Computed values

- orthorhombic CaMgAg (space group Pnma, orthorhombic): DFT (r2SCAN) volume 24.8 Å^3/atom
- tetragonal NaLaO2 (space group I41/amd, tetragonal): DFT (r2SCAN) electronic dielectric permittivity εel (r2SCAN meta-GGA) 3.64
- Re3Te4Br (space group P-1): r2SCAN+rVV10 formation energy -0.24 eV per atom
- K2Cu2TiS4 (space group P42/nnm): DFT-PBE magnetic moment 0.00 Bohr magnetons per atom
- monoclinic K5Co2F12 (space group C2/m, monoclinic): r2SCAN+U (remark: the magnetic order is undecided) magnetic moment 0.16 Bohr magnetons per atom
- orthorhombic GeF2 (space group P212121, orthorhombic): r2SCAN+D4 formation energy -2.20 eV per atom; vs expt.: formation enthalpy = -157.35 kcal/mol (298 K)
- rhombohedral KCu4Si2 (space group R-3m, rhombohedral): r2SCAN+rVV10 calculated density 4.86 g/cm³, cohesive energy per atom 3.85 eV per atom, DOS(EF) 0.59 per eV per atom
- orthorhombic Ce2Ir3Si5 (space group Ibam, orthorhombic): DFT (r2SCAN) theoretical band gap 0.00 eV
- monoclinic Ag2Al4Te7 (space group C2, monoclinic): hybrid DFT (HSE06) theoretical direct band gap 2.25 eV
- tetragonal MgTiH4 (space group P4/mmm, tetragonal): DFT (r2SCAN) formation energy -0.36 eV per atom
- hexagonal Y3Mg2Ga3 (space group P63/mcm, hexagonal): DFT-PBE volume 23.9 Å^3/atom
- trigonal Li3SmBi2 (space group P-3m1, trigonal): DFT-PBE calculated density 6.97 g/cm³, energy above the convex hull of competing phases -22 meV atom⁻¹, DOS(EF) 0.07 per eV per atom
- hexagonal PtB (space group P63/mmc, hexagonal): DFT (r2SCAN) formation energy 0.07 eV per atom
- CsNaNi2F6 (space group Amm2): r2SCAN+rVV10 volume 13.1 Å^3/atom
- hexagonal NaBeP (space group P-6m2, hexagonal): LAK theoretical direct band gap 2.55 eV
- MgMnO3 ilmenite: DFT-PBE max. atomic moment 2.39 μ_B, saturation magnetization 0.00 T, min(E_non-FM) − EFM -16 meV per magnetic atom; vs expt.: ordered moment = 2.527 μB (for Mn, 3 K, powder neutron diffraction)
- triclinic LiPSO6 (space group P1, triclinic): an optimally tuned hybrid theoretical band gap 9.91 eV
- monoclinic Hg3S2 (space group C2/m, monoclinic): r2SCAN+rVV10 theoretical band gap 1.08 eV
- monoclinic K3Fe2Cl9 (space group C2, monoclinic): r2SCAN+U+rVV10 formation energy -1.59 eV per atom
- tetragonal Ag2CdSiPo4 (space group I-4, tetragonal): r2SCAN+rVV10 volume 34.2 Å^3/atom
- orthorhombic ordered In0.25Al0.75As (space group Pmn21, orthorhombic): DFT (r2SCAN) formation energy -0.56 eV per atom
- monoclinic Rb2SF6 (space group C2/m, monoclinic): diffusion Monte Carlo on cohesion (with LDA's fixed nodes, against r2SCAN) DMC correction to the cohesive energy -0.09 eV per atom
- hexagonal SmMgIn (space group P-62m, hexagonal): DFT (r2SCAN) compression modulus 56 GPa
- layered Li2MnO3 (space group C2/m): hybrid DFT (HSE06) magnetic moment 0.00 Bohr magnetons per atom